Computed values

SnI2 (R-3m) was studied in HSE, where its calculated direct band gap equals 2.32 eV. Experiment gives SnI2 (layered 2H-PbI2 type (1T) monolayer, P-3m1) a band gap of 2.94 eV (monolayer, film, scanning tunnelling spectroscopy). InGeI3 (Pna21) was studied in r2SCAN+rVV10, where its net magnetic moment μ equals 0.00 Bohr magnetons per atom. threefold-coordinated oxygen vacancy in a 5 nm HfO2 film on 3 nm of SiO2 was studied in HSE, where its BE equals 0.000 eV. Within VASP (PBEsol, Makov-Payne), Al38Ga8In2N48 doped with germanium and strained to +0.6% is found to have a depth of the thermodynamic transition level ε(+/−) of -0.187 eV, an effective correlation energy U_eff of 0.471 eV and an optical ionization energy of 1.31 eV. Si: the Si(001) surface with 1 Ga and 3 H added, structure 4d1b8b was studied in our DFT code (PBEsol), where its E − E_start equals -0.70 eV. Within r²SCAN, Ti2N2Se (P-3m1) is found to have a net magnetic moment μ of 0.00 Bohr magnetons per atom. Within our DFT code (r2SCAN, Freysoldt), three-coordinate fluorine with a neighboring aluminum atom in polar-phase HfO2 at a relative chemical potential Δμ(O) of −3.3 eV is found to have an optical trap depth E_opt for the first electron of 0.904 eV and a BE of 0.540 eV. Within r2SCAN+rVV10, Cs2LiSbCl6 (Fm-3m) is found to have a ρ_calc of 3.57 g cm⁻³, a ΔE vs. competing phases of -3 meV/atom and an E_coh per atom of 3.25 eV atom⁻¹.